Computed values

At the HSE level, high-pressure clinoenstatite (MgSiO3) (space group C2/c) (-1.5% biaxial strain in the (001) plane) shows a computed electronic band gap of 6.7 eV. Experimentally, unstrained MgSiO3 (enstatite, Pbca) has a band gap of 8.8 eV (300 K, normal-incidence specular reflectance).

At the r2SCAN-L level, monoclinic Mg3N6Ti2Zr (space group C2/m, #12) shows a V/N of 10 A^3/atom.

At the WC level, trigonal Al2BaMgZn2 (space group P-3m1, #164) shows a density of states within about 0.2 eV of the Fermi energy of 0.429 states/eV per atom.

At the HSE level, cubic AgPbSc (space group F-43m, #216) (remark: doubtful: it includes the strain energy of another functional's geometry) shows an E_form of -0.3 eV atom⁻¹.

At the vdW-DF-cx level, ZrS2 (space group R-3m) (+1% biaxial strain in the (0001) plane) shows a computed electronic band gap of 0.9 eV. Experiment gives unstrained ZrS2 (1T, P-3m1) a band gap of 1.7 eV.

According to GGA-PBEsol, triclinic Au3Cu3In2Pd3Sn (space group P-1, #2) has a longitudinal sound velocity vl (polycrystalline) of 3.919 km/s, a polycrystalline shear wave velocity of 1.590 km/s and a Debye temperature from elastic constants of 213.8 K.

At the GGA-PBEsol level, orthorhombic InNZr3 (space group Pmmm, #47) shows a density of states within about 0.2 eV of the Fermi energy of 0.683 states/eV per atom, a shear modulus (VRH average) of 52.53 GPa, an E_VRH of 138.4 GPa, a directionally averaged bare plasma frequency of 3.402 eV, a direction-averaged ρλ of 15.27 10⁻¹⁶ Ω m² and a ν_VRH of 0.318.

At the HSEsol level, orthorhombic MoS2Se6Ti3 (space group Pmm2, #25) shows a computed electronic band gap of 0.0 eV.